Calculated properties

With vdW-DF-cx, we obtain for TiNbW2Co8 (No. 156) a DOS near EF (about ±0.4 eV) of 1.472 states/eV per atom, a degree of spin polarisation around EF of -1.88 % and a largest local magnetic moment (spin contribution) of 0.271 μB. With PBEsol, we obtain for WCo2Al (Fm-3m) (spins alternating (110) planes) a net magnetic moment μ of 0.0 μB/atom. With PET-OMAD-S (machine-learned potential), we obtain for W2NbCN2 (P3m1) a volume of 10 Å3/atom. With PET-OMAD-S (machine-learned potential), we obtain for Sc2Ge2Te5 (P3m1) (P3m1 order with 36% unlike pairs) (remark: doubtful: it includes the strain energy of another functional's geometry) a formation energy per atom of -0.7 eV atom⁻¹. Calculations on Mn2Ni4CdGa (No. 166) (keeping the Mn2Ni4InGa lattice) with PBEsol yield a mean nearest-neighbour distance of 2.454 Å and an average distance from the Cd site to its 14 nearest neighbors of 2.730 Å. Calculations on ordered Ta0.5Nb0.5C (No. 166) with PBEsol yield a volume of 11 Å3/atom. Calculations on NaLaTi2O6 (No. 123) with HSE06 yield a calculated lowest direct bandgap of 3.627 eV. Calculations on Ta2W2C3N (No. 42) ((001)-plane biaxial strain: -1.5%) with PBE yield a DOS near EF (about ±0.2 eV) of 0.374 states/eV per atom, a strain energy Es of 12.44 meV/atom and a ⟨σ∥⟩ (tension positive) of -12.23 GPa. Calculations on NiMn (No. 166) ((0001)-plane biaxial strain: +3%) with MEAM (force field) yield a volume of 12 Å3/atom. Measurements on unstrained NiMn (P4/mmm) find a volume of 11.89 Å³/atom (diffraction). Calculations on CoNi3Ge2Si2 (No. 25) (-1.2% [010] uniaxial strain) with r2SCAN yield a volume of 12 Å3/atom. Calculations on In3PAsSb (P3m1) with PBEsol yield a volume of 29 Å3/atom. Calculations on AlSiGeTaO8 (No. 119) (under biaxial strain of +1% in the (001) plane, other dimensions fixed) with LDA yield a strain energy Es of 3.104 meV/atom and a ⟨σ∥⟩ (tension positive) of 5.458 GPa. Calculations on an isolated sheet of Bi5SbS9 (both in-plane lattice constants changed by +3%) with HSE03 yield an IP of 6.6 eV. Calculations on Ru5Cu2Al3 (No. 10) (pressure: 5 GPa) with PBEsol yield a volume of 13 Å3/atom. Calculations on ordered Sn0.5Ge0.5Se (No. 31) with rev-vdW-DF2 yield a volume of 25 Å3/atom. With PBE, we obtain for Nb2CN (R-3m) (-0.75% biaxial strain in the (10-10) plane) a calculated E_gap of 0.0 eV. Calculations on Zn5Se2Te3 (R3m) (-1.2% biaxial strain in the (0001) plane) with PBEsol yield a volume of 25 Å3/atom. With HSE06, we obtain for SnPbO2 (No. 99) ((001)-plane biaxial strain: -3%) a calculated E_gap of 0.7 eV. Calculations on ZrSe2 (No. 14) with PBE yield a volume of 24 Å3/atom. Calculations on In4BPAs4 (No. 107) with GFN1-xTB (tight binding) yield a lowest optical-branch frequency at the BZ center (negative for an imaginary mode) of -556.5 cm^-1. With PBE, we obtain for Rh3AgB4 (No. 25) (+0.5% [001] uniaxial strain) a DOS near EF (about ±0.2 eV) of 0.616 states/eV per atom. With WC, we obtain for an isolated sheet of CdPSe3 (both in-plane lattice constants changed by +2%) a calculated lowest direct bandgap of 1.526 eV. Calculations on Cr2MoO9 (No. 65) with PBE yield a formation energy per atom of -1.4 eV atom⁻¹. With MACE-MPA-0 (machine-learned potential), we obtain for CdGa2O4 (No. 160) a volume of 12 Å3/atom.